DFT results

1. rhombohedral GaIn2LuO6 [R3]: vdW-DF volume 13 Å³/atom
2. orthorhombic O4SiSn [Cmmm]: PET-MAD-S 1.6 (machine-learned potential) volume 10 Å³/atom
3. α-BiI: PBE+D3(BJ) volume 39 Å³/atom; vs measured: volume 39.31 Å³/atom (diffraction)
4. orthorhombic O6Si2Zr [C222]: DFT (PBE) volume 17 Å³/atom
5. rhombohedral Cu3NaO2 [R-3m]: SevenNet-l3i5 (machine-learned potential) volume 15 Å³/atom
6. orthorhombic CO6Sn2 [C222]: DFT (PBE) volume 17 Å³/atom
7. tetragonal HfSe8Zr3 [I-42m]: MACE-MPA-0 (machine-learned potential) volume 25 Å³/atom
8. Zn5S2SeTe2 [Imm2]: Stillinger-Weber (force field) volume 24 Å³/atom
9. hexagonal AsFe6Ga [P-6m2], non-spin-polarized: DFT (PBE) volume 11 Å³/atom
10. trigonal CdCu2O4Sn [P-3m1], at 10 gigapascals: MACE-MPA-0 (machine-learned potential) volume 14 Å³/atom
11. wurtzite MgTe [P63mc]: PBE+D3(BJ) volume 33 Å³/atom; vs measured: volume 33.00 Å³/atom (diffraction)
12. B2 AlIr: DFT-LDA volume 13 Å³/atom